At the DFT-PBEsol level, N3NbTaV in P-6, no. 174 (biaxially strained by +3% in the (11-20) plane) shows an atomic volume of 10.9 Å³ per atom.
At the DFT-PBEsol level, Ga3O6Sc in Cm, no. 8 (remark: doubtful) shows an atomic volume of 10.6 Å³ per atom.
At the DFT (LDA) level, GeS2 in Ibam, no. 72 shows an atomic volume of 23.7 Å³ per atom. In experiments on GeS2 (I-42d), the volume is 22.88 Å³/atom (diffraction).
According to DFT (LDA), LiPd7 in Fm-3m, no. 225 has an atomic volume of 13.8 Å³ per atom.